Calculated properties

## Ge<sub>2</sub>As<sub>2</sub>Te<sub>5</sub> [#164], start: HSE06
G0W0@HSE06 results
least direct gap by G0W0 from HSE06: 0.64 eV
excess of the least direct gap over the band gap by G0W0 from HSE06: 0.12 eV

## In<sub>2</sub>GeTe [#122], start: HSE06
G0W0@HSE06 results
least direct gap by G0W0 from HSE06: 0.46 eV
excess of the least direct gap over the band gap by G0W0 from HSE06: 0.00 eV

## Ag<sub>2</sub>Se [#62], start: HSE06
G0W0@HSE06 results
least direct gap by G0W0 from HSE06: 0.38 eV
excess of the least direct gap over the band gap by G0W0 from HSE06: 0.14 eV
lab value: Ag2Se (P212121): band gap 0.2 eV (polycrystal)

## Cd<sub>2</sub>SnGeAs<sub>4</sub> [#82], start: HSE06
G0W0@HSE06 results
least direct gap by G0W0 from HSE06: 0.46 eV
excess of the least direct gap over the band gap by G0W0 from HSE06: 0.00 eV